Calculated properties

| Compound | Space group | System | Functional | Remark | Result | observed |
|---|---|---|---|---|---|---|
| monoclinic HgAuBi2As2 | Pm, #6 | - | PBEsol | - | density 11.04 g/cm3; mean distance to the closest neighbouring atom 2.749 Å; a-axis length 4.997 Å; b 4.081 Å; c 7.118 Å; β (conventional cell) 90.37 deg | - |
| cubic Ca6HfS8 | Fm-3m, #225 | - | r2SCAN | - | atomic volume 24.0 Å³ per atom | - |
| orthorhombic InAl5As6 | C222, #21 | - | r2SCAN | - | atomic volume 23.7 Å³ per atom | - |
| orthorhombic Mg2RuCd | Imm2, #44 | - | PBEsol+SOC | - | computed band gap 0.00 eV | - |
| BaCaS2 | R-3m | - | PBEsol | - | atomic volume 26.8 Å³ per atom | - |
| LiZnP | F-43m | at 6 GPa | PBEsol | - | atomic volume 14.1 Å³ per atom | LiZnP (F-43m) at ambient pressure: volume = 16.08 Å³/atom (diffraction) |
| monoclinic Ru2RhCo | P2/m, #10 | - | optB86b-vdW | - | atomic volume 12.8 Å³ per atom | - |
| CuPtNiAl3 | P4mm | - | HSE06 | doubtful: it includes the strain energy of another functional's geometry | E_form -0.69 eV/atom | - |
| rhombohedral ordered Sn0.375Si0.625 | R3m, #160 | under 4 GPa | r2SCAN | - | a-axis length 4.080 Å; c 40.13 Å; density 4.276 g/cm3; mean distance to the closest neighbouring atom 2.463 Å; minimum distance from Sn to its nearest neighbors 2.524 Å; distance from Sn to its farthest first-shell neighbor 2.567 Å | - |
| tetragonal RhCu | P4mm, #99 | - | PBEsol | - | ρ0λ within the basal plane 6.567 10⁻¹⁶ Ω m²; out-of-plane (c-axis) ρλ product 11.26 10⁻¹⁶ Ω m²; isotropic Poisson ratio (VRH) 0.330; polycrystalline P-wave velocity 5.474 km/s; S-wave velocity of the polycrystalline material 2.757 km/s; elastic Debye temperature θD 396.0 K | - |
| orthorhombic BeCd2O3 | Imm2, #44 | fixed BeMg2O3 cell | r2SCAN | - | mean distance to the closest neighbouring atom 1.710 Å; avg. NN distance at the Cd site (4 neighbors) 2.050 Å | - |
| orthorhombic V2WMoSi4 | Pmm2, #25 | - | HISS | doubtful: it relaxed to a cell whose proportions differ from the given one's by over 8% | atomic volume 13.7 Å³ per atom | - |
| orthorhombic CsNO2 | Imm2, #44 | - | MACE-MPA-0 (machine-learned potential) | doubtful: it relaxed to a cell whose proportions differ from the given one's by over 8% | atomic volume 25.4 Å³ per atom | - |
| monoclinic K2AcScSe4 | P2/m, #10 | fixed K2AcYSe4 cell | r2SCAN | - | low-frequency dielectric constant 25.0 | - |
| tetragonal CeSnO4 | P4/mmm, #123 | (001)-plane biaxial strain: -1.5% | HISS | without LO-TO splitting | ω_max(Γ) 685 cm⁻¹ | - |
| Ca3GeO5 | P-43m | - | r2SCAN | - | atomic volume 14.3 Å³ per atom | - |
| D022 VAl3 | - | - | vdW-DF-cx | - | atomic volume 14.6 Å³ per atom | - |
| SnC | P3m1 | +2.4% biaxial strain in the (0001) plane | r2SCAN | doubtful | low-frequency dielectric constant 14.1 | - |
| rhombohedral In2Al3Sb4As | R3m, #160 | - | MN15-L | - | hole effective mass mh* harmonically averaged over directions 0.163 mₑ | - |
| rhombohedral TiZrVSe6 | R3, #146 | fixed TiZrSnSe6 cell | r2SCAN+SOC | - | magnetic moment 0.13 μB per atom | - |
| NaCsTe | F-43m | - | PBEsol | - | hole effective mass mh* harmonically averaged over directions 2.570 mₑ; C11 22.79 GPa; C12 9.56 GPa; C44 -4.09 GPa | - |
| orthorhombic NbWAl | Imma, #74 | - | HSE06 | - | N(E) within ~0.2 eV of EF 0.493 states/eV per atom | - |
| monoclinic Rb4HCl2Br | P2/m, #10 | - | PET-OMAD-S+D3(BJ) (machine-learned potential) | - | Voigt–Reuss–Hill shear modulus 8.32 GPa; Young's modulus E in the Hill approximation 21.39 GPa; isotropic Poisson ratio (VRH) 0.285; polycrystalline P-wave velocity 2.981 km/s; S-wave velocity of the polycrystalline material 1.634 km/s; elastic Debye temperature θD 169.3 K | - |
| orthorhombic BaPtO3 | Cmcm, #63 | - | HSE06 | - | computed band gap 2.48 eV | - |
| orthorhombic LaInOSe2 | Aem2, #39 | - | r2SCAN+D3(BJ)-ATM | - | atomic volume 22.9 Å³ per atom | - |
| CuPt-ordered Ga0.5Al0.5As | R3m, #160 | (0001)-plane biaxial strain: +1.5% | HSE12s | - | computed minimum direct band gap 1.496 eV | - |
| Sn2PbGeSe8 | P2/m | +3% shear strain between [100] and [010] | rev-vdW-DF2 | - | N(E) within ~0.4 eV of EF 0.550 states/eV per atom | - |
| rhombohedral NaAlS2 | R-3m, #166 | - | HSE06 | - | computed minimum direct band gap 2.053 eV; hole effective mass mh* harmonically averaged over directions 0.736 mₑ | - |
| W4Si3Ge5 | Imm2 | at 15 GPa | HSE06 | - | computed band gap 0.00 eV | - |
| trigonal Sc6O | P-31m, #162 | - | PBEsol | - | intrinsic resistivity at 300 K 56.2 μΩ cm | - |
| ScNbAs | P4/nmm | - | HSE06 | - | N(E) within ~0.2 eV of EF 0.361 states/eV per atom | - |
| tetragonal Cd4SSeTe2 | P-42m, #111 | - | LMBJ | - | electron effective mass 0.17 mₑ | - |